First-principles data

At the WC level, Al3GaN4 (P-43m) (at a pressure of 10 GPa) shows a calculated energy band gap of 3.38 eV. Experiment gives Al0.75Ga0.25N (alloy, wurtzite, P63mc) a band gap of 5.25 eV (film, 300 K, deep-UV photoluminescence).

According to PBEsol, HgMgS2 (Pmn2_1) has an electron band mass of 0.17 m_0.

According to rVV10, Au2C2N2OS (Pm) has a Hill shear modulus of 5.09 GPa, an isotropic Young's modulus in the Voigt–Reuss–Hill (VRH) scheme of 13.88 GPa and a ν_VRH of 0.364.

At the r²SCAN level, Ge9Si (I-4) shows a formation energy of 0.00 eV per atom.

At the PBEsol level, Ba2AuP (Fm-3m) shows a stiffness matrix element C44 of 22.05 GPa, a ν_VRH of 0.261, a polycrystalline P-wave velocity of 3.290 km s⁻¹, a speed of sound (shear waves, polycrystal) of 1.870 km s⁻¹ and a Debye temperature from elastic constants of 201.2 K.

At the r²SCAN level, CGe4Si3 (Pm) ((100) in-plane biaxial strain of -1.2%) shows a cell volume per atom of 18.3 Å^3/atom.

According to SCAN+rVV10, rhombohedral S2W (uniaxial [1-100] strain of +2.4%) has a cell volume per atom of 18.2 Å^3/atom. Experimentally, unstrained S2W (R3m) has a volume of 17.74 Å³/atom (diffraction).

At the PBEsol level, Cu2B2STe2Se (C2) shows a mh* (harmonic average over directions) of 0.282 m_0, a Hill shear modulus of 44.75 GPa, an isotropic Young's modulus in the Voigt–Reuss–Hill (VRH) scheme of 115.2 GPa, a highest zone-center phonon frequency of the computed cell of 600.2 cm⁻¹, a mixing enthalpy with respect to C2 Cu2B2SSe3 and C2 Cu2B2STe3 of 20.01 meV per atom and a ν_VRH of 0.287.

According to PBEsol, β-Sn (I4_1/amd) has a resistivity ρ at 300 K of 9.8 uOhm cm. When it is measured, the resistivity is 12 μΩ cm (metallic).

According to N12, AgB2CNiY (I-4m2) has a cell volume per atom of 11.9 Å^3/atom.

According to vdW-DF3-opt2, GaN4ScY2 (Pmmm) (remark: without LO-TO splitting) has a highest-frequency Γ mode without LO–TO splitting of 623 cm⁻¹.

At the PET-MAD-S 1.6+D3(BJ) (machine-learned potential) level, AlInSb2 (P-4m2) ((001) in-plane biaxial strain of +1.6%) (remark: without LO-TO splitting) shows a highest-frequency Γ mode without LO–TO splitting of 316 cm⁻¹.

At the PBEsol+SOC level, CNTaTi (P-6m2) (same cell size and shape as TaWCN) shows a density of states within about 0.2 eV of the Fermi energy of 0.770 states/eV per atom.

At the PBEsol level, AsCu3S4 (P-43m) ((001) in-plane biaxial strain of +2.4%) shows a density of states within about 0.2 eV of the Fermi energy of 0.345 states/eV per atom, a strain energy Es of 5.318 meV per atom and an average of the two in-plane principal stresses (tension taken as positive) of 1.962 GPa.

At the r2SCAN+D3(BJ) level, S4WZr (P2/m) shows a density of 5.633 g/cm^3, an average nearest-neighbour interatomic distance of 2.453 Å, a unit-cell parameter a of 5.857 Å, a cell length b of 3.414 Å, a cell parameter along the c axis of 5.945 Å and an angle β between the conventional lattice vectors a and c of 90.36 °.

At the SevenNet-0 (machine-learned potential) level, AgHI2 (I4/mcm) shows a formation energy of 0.00 eV per atom.